compound, space group, system, method, remark, largest spin moment on one atom [μB], lab value
trigonal FeINaO6(11-20) slab, P312, slab thickness = 5.0 Å, PBEsol+U, -, 3.246, -
monoclinic O7Sc2V2, C2/m, -, PBEsol+U, -, 1.079, -
monoclinic ClH4IO2V, Cm, -, HSE, not the ground state, 2.232, -
Mn3Se4Te2, P3m1, -, HISS, -, 4.077, -
monoclinic F5LaMn, C2/c, -, r²SCAN, not the ground state, 4.381, -
tetragonal C2ClN2NiRb, I4/mmm, -, DFT-LDA, -, 1.426, -
Cs4RuO4, I4/m, -, r2SCAN+D3(BJ), not the ground state, 1.145, -
orthorhombic Cl3MnTl, Pnma, -, GGA-PBEsol, -, 4.387, "Cl3MnTl (phase not stated): ordered moment 4.7 μB (for Mn, 4.2 K, neutron diffraction)"
NiCN2, Cmcm, -, HSE12s, -, 1.686, -
orthorhombic BrCr2ITe2, Pmm2, "sheet, 2L", HISS, -, 3.393, -
MgAgAs-type ErPtSb, -, "neutral Sb vacancy, simulation box of 24 atoms", HSE12s, -, 3.035, -
Ba3MgFe2O9, P-3m1, -, MGGAC, -, 2.483, -
Mn3TeO8, C2/m, -, optB86b-vdW, not the ground state; doubtful: the cell may not be fully relaxed, 3.295, -
La2NiTiO6, R-3, -, HISS, not the ground state, 1.760, "La2NiTiO6 (P21/c): ordered moment 2.05 μB (for Ni, 1.5 K, neutron powder diffraction)"
monoclinic Ge3Ni2O8(100) slab, C2/m, slab thickness = 4.7 Å, r²SCAN, -, 1.577, -
tetragonal ClNU, P4/nmm, -, WC, -, 1.758, -
trigonal NiO6RuSr, P312, -, HSE03, -, 1.266, -
tetragonal Cs4O4Rh, I4/m, -, HSE, not the ground state, 1.550, -
Pr2O2Te, I4/mmm, -, r²SCAN, -, 1.830, -
monoclinic ClCoF, P21/m, "sheet, 1 layer thick", DFT-LDA, -, 2.499, -
rhombohedral Ba2LaO6Ta, R-3, "substitutional Te impurity at the Ta site, 1 out of 4", r2SCAN+rVV10, -, 0.164, -
MgO3Si post-perovskite, Cmcm, "substitutional Nb impurity at the Si site, 1 out of 12", GGA-PBEsol, doubtful: two programs disagree under PBEsol, 0.473, -
monoclinic C2N2Ti5V3(010) slab, Cm, slab thickness = 6.8 Å, DFT-LDA, "doubtful: differences from other cells or methods may come from unequal k-meshes, smearings or other settings", 0.879, -
orthorhombic MnO2, Pnnm, -, HSE, -, 2.836, MnO2 (P42/mnm): ordered moment 2.34 μB (for Mn)
tetragonal FeIn2Se4(101) slab, I-42m, slab thickness = 10.3 Å, r²SCAN, -, 3.382, -
NiSnF6, R-3, -, r²SCAN, -, 1.773, -
monoclinic Cs2NiP2S6, P21/c, "neutral P vacancy, simulation box of 44 atoms", GGA-PBEsol, -, 1.156, -
hexagonal GaO3V(10-10) slab, P63/mmc, slab thickness = 5.5 Å, HSE, -, 1.616, -
monoclinic BiF5Ni, C2/c, -, r²SCAN, not the ground state, 1.767, -
triclinic O3RuV(010) slab, P-1, slab thickness = 4.2 Å, r²SCAN, -, 0.000, -
F6MnNaRb2, -, "(100) film, around 12 angstroms thick, outermost fluorine swapped out for hydrogen", HSE, -, 3.680, -
monoclinic InS2Tb, C2/m, -, HSE, -, 5.905, -